[r2SCAN+rVV10] NaFeSe₂ in I4̄2d, No. 122: energy of formation = -0.73 eV per atom
[optB86b-vdW] KCaBi in P4/nmm: volume = 39.6 Å³ per atom
[r2SCAN+rVV10] BaSb₂N₄ in Pnma, No. 62: energy of formation = -0.03 eV per atom
[GGA-PBE] NaMnCrS₄ in Imma, No. 74: density = 3.09 g/cm³, energy above competing phases = 86 meV/atom, cohesive energy = 3.76 eV/atom
[r2SCAN meta-GGA] CuMnO(SO₄) in C2/c, No. 15: density = 4.16 g/cm³, energy above competing phases = 85 meV/atom, cohesive energy = 4.44 eV/atom, states at Fermi level = 0.09 per eV per atom
[r2SCAN+rVV10] NiCrO3 in R-3: calculated band gap = 0.00 eV
[HSE06 hybrid DFT] stishovite (SiO₂): calculated band gap = 7.66 eV [observed: optical gap = 8.75 eV (single crystal, 290 K, optical absorption threshold)]
[QSGW] MgB₂O₄ in I4̄, No. 82: least direct gap by QSGW = 11.90 eV
[PBEsol+DMFT at 600 K] Li₅NiN₂ in P6/mmm, No. 191, double counting: following, kelvin: 600: magnetic ions' share of the states at the poorer edge of the gap by DMFT, taken as 0 if there is no gap or a wide band sets it = 46 %
[r2SCAN+rVV10] RbNaPb2Se3 in P-1: volume = 31.6 Å³ per atom
[r2SCAN meta-GGA] LaCoN in P6₃/mmc, No. 194: density = 5.93 g/cm³, cohesive energy = 5.23 eV/atom, states at Fermi level = 0.714 per eV per atom
[r2SCAN meta-GGA] LiZnBO₃ in Cc, No. 9: net moment = 0.00 μB per atom
[r2SCAN meta-GGA] CaPbTeO₆ in P4₂nm, No. 102: density = 6.52 g/cm³, energy above competing phases = 47 meV/atom, cohesive energy = 4.27 eV/atom
[r2SCAN+U] Mn₇SiO₁₆ in P2/c, No. 13: density = 5.17 g/cm³, energy above competing phases = 47 meV/atom
[HSE06 hybrid DFT] Mg₃I₂Cl₄ in Cmce, No. 64: calculated band gap = 5.66 eV
[r2SCAN meta-GGA] BeFeN₂ in I4̄2d, No. 122: energy of formation = -0.35 eV per atom
[r2SCAN+rVV10] NaBiW2O8 in I-4: net moment = 0.00 μB per atom
[r2SCAN+U] Mg₃W₂Cl₁₂ in P3̄1m, No. 162: density = 3.44 g/cm³, energy above competing phases = 1 meV/atom
[r2SCAN+rVV10] TlAg₅Se₃ in P4/nbm, No. 125: energy of formation = -0.18 eV per atom
[r2SCAN+U] Li₂Fe₃RuO₈ in P4₃32, No. 212 (remark: the magnetic order is undecided): largest atomic moment = 3.95 μB, magnetisation = 0.93 T, lead of parallel spins over the best other order = -58 meV per magnetic atom
[r2SCAN meta-GGA] L12 Pt₃Ga: shear modulus = 87.4 GPa, Young's modulus = 234 GPa
[r2SCAN meta-GGA] K₃NiO₃ in C2/m, No. 12: net moment = 0.00 μB per atom
[r2SCAN meta-GGA] KCr₂H₇ in Amm2, No. 38: energy of formation = -0.09 eV per atom
[r2SCANh] CsNaMoO₄ in Pna2₁, No. 33: calculated least direct gap = 5.99 eV, density = 3.53 g/cm³, energy above competing phases = 22 meV/atom
[r2SCAN+rVV10] TaSI₃ in P2/c, No. 13: energy of formation = -0.60 eV per atom
[HSE06 hybrid DFT] CsLuSn in P4/nmm, No. 129: calculated band gap = 1.24 eV
[r2SCAN meta-GGA] antifluorite K₂ReCl₆: largest atomic moment = 1.83 μB, magnetisation = 0.00 T, lead of parallel spins over the best other order = -14 meV per magnetic atom [observed: ordered moment = 2.6 μB (for Re, 4.2 K)]
[r2SCAN meta-GGA] ThMn₂Ge₂ in I4/mmm, No. 139: density = 8.58 g/cm³, energy above competing phases = -126 meV/atom, cohesive energy = 4.63 eV/atom, states at Fermi level = 0.26 per eV per atom
[HSE06 hybrid DFT] Fe₂Cr₃O₈ in C2/m, No. 12: energy of formation = -2.00 eV per atom
[r2SCAN meta-GGA] TiP in P6₃/mmc, No. 194, NM calculation: volume = 15.5 Å³ per atom
[r2SCAN+rVV10] Nb₃SeI₆ in Cm, No. 8: calculated band gap = 0.62 eV
[r2SCAN meta-GGA] FeCoRuGe in F4̄3m, No. 216: net moment = 1.25 μB per atom [observed: saturation moment per atom = 1.25 μB (5 K, isothermal magnetisation)]